Computed values

[PBEsol] LuRu2Si2 [No. 139], (100) facet, 8.3 Å film: mean density of states in a window of roughly ±0.2 eV centred on E_F = 0.700 states/eV per atom
[PBE] ordered FeSe0.5S0.5, 2D form: work function = 4.59 eV
[PW91] GaAlSb2 [Cm] (remark: doubtful): average Fermi velocity = 8.703 10⁵ m/s
[MACE-MPA-0 (machine-learned potential)] InGaAl4N6 [No. 8]: cell volume per atom = 11.6 Å³ per atom
[AM05] SrSi2 [P4132]: computed E_gap (HOMO-LUMO) = 0.071 eV
[PBE] CaSb2 [P21/m], (010) surface, 4.3 Å film: surface energy σ = 0.47 J/m^2
[MACE-MPA-0 (machine-learned potential)] Ag2ReTcO8 [No. 82]: shear modulus (VRH average) = 7.65 GPa, Young's modulus E in the Hill approximation = 21.06 GPa, frequency of the highest optical mode at Γ in the computed cell = 920.5 cm-1, alloy formation enthalpy from the I41/a parent compounds AgTcO4 and AgReO4 = 2.025 meV per atom, Poisson's ratio (Hill) = 0.377, polycrystalline longitudinal sound velocity = 2.607 km s⁻¹
[HSE06@PBE] ordered Mg0.5Zn0.5Te [No. 156]: computed bandgap = 2.08 eV
[PET-OMAD-S (machine-learned potential)] Y2Al2GeSi [No. 12]: K_0 = 85 GPa
[LDA] cadmium chloride [No. 166], 2D form, 2 layers: VBM depth below vacuum = 8.11 eV
[PBE] B2 cesium bromide, neutral Li_i center, 32-atom cell, Br-rich (remark: doubtful: it includes the strain energy of another functional's geometry): defect formation enthalpy ΔH_f = 2.55 eV
[PBEsol] Si2CGe [No. 156], neutral C_Ge center (site 1 of 2), 32-atom cell: mean density of states in a window of roughly ±0.4 eV centred on E_F = 0.195 states/eV per atom
[GFN1-xTB (tight binding)] B12P6As3Bi2Sb [No. 6]: hole eff. mass (directional harmonic avg.) = 0.246 m_e, alloy formation enthalpy from the Pmm2 parent compounds B4P2AsSb and B4P2AsBi = -9.644 meV per atom
[r2SCAN] SrAl4 [No. 139], neutral Vac_Al center (5-fold site), 45-atom cell: mean density of states in a window of roughly ±0.4 eV centred on E_F = 0.288 states/eV per atom
[rSCAN] Hf3TiCN3 [No. 99], Nb_Hf center (next to 4 C and 2 N), 16.7% Nb: mean density of states in a window of roughly ±0.4 eV centred on E_F = 0.323 states/eV per atom
[PBE] normal spinel Mg2SnO4 [Fd-3m]: cell volume per atom = 11.9 Å³ per atom
[PBE] GeSi3C3Sn [No. 156], (11-20) facet, 8.5 Å film: computed bandgap = 0.19 eV
[PBE+D3] Al3PAs2 [No. 8], neutral P_i center, 36-atom cell: total spin magnetic moment of the cell = 1 μB, largest on-site spin moment = 0.135 μB
[HSEsol] 4H-germanium, (0001) facet, 13.4 Å film, hydrogen-capped: VBM depth below vacuum = 4.75 eV
[r2SCAN] BaScGeH [P-6m2], Sr substituting for Ba, 1 in 8: ΔE_sub = 0.02 eV
[HSE06@PBE] HfSSe [No. 156]: computed min. direct gap = 2.531 eV
[PBEsol] NbMoN2 [P-6m2], (11-20) surface, 5.9 Å film: work function = 4.06 eV
[PBEsol] Ge3N4 [I-43d], O substituting for N, 1 in 16: a = 6.848 angstrom, average bond length at the dopant site (3 nearest neighbors) = 1.932 angstrom, relative change in mean atomic volume = 1.799 %
[PET-OMat-S (machine-learned potential)] HfTa2C3 [No. 63] (remark: without LO-TO splitting): highest Γ-point phonon frequency = 628 cm-1
[PBEsol] trirutile Ta2VO6, Fe_V center, 1 in 4 (remark: not the ground state; doubtful: the moment doesn't fit the electron count, so bands are partly filled on this k-mesh): total spin magnetic moment of the cell = 11.83 μB, largest on-site spin moment = 3.319 μB
[SevenNet-0 (machine-learned potential)] Zr2CN [No. 129], (100) facet, 6.5 Å film: surface energy σ = 2.48 J/m^2
[MACE-MPA-0 (machine-learned potential)] CuZn [No. 166]: cell volume per atom = 13.1 Å³ per atom; vs experiment: CuZn (Pm-3m): volume 12.77 Å³/atom (diffraction)
[r2SCAN] LiGe [I41/amd], Si substituting for Ge (site 1 of 2), 16.7% Si: mean density of states in a window of roughly ±0.4 eV centred on E_F = 0.202 states/eV per atom
[PBE+U] Li2FeCoO4 [No. 12], (010) facet, 5.6 Å film (remark: doubtful): VBM depth below vacuum = 4.51 eV
[PBE] Sc2Al [No. 194]: cell volume per atom = 21.3 Å³ per atom
[SevenNet-0 (machine-learned potential)] ScIn2Al3Mg3O12 [Cm]: cell volume per atom = 11.4 Å³ per atom
[PBE] TaWC [No. 156], (11-20) facet, 7.7 Å film: mean density of states in a window of roughly ±0.2 eV centred on E_F = 0.719 states/eV per atom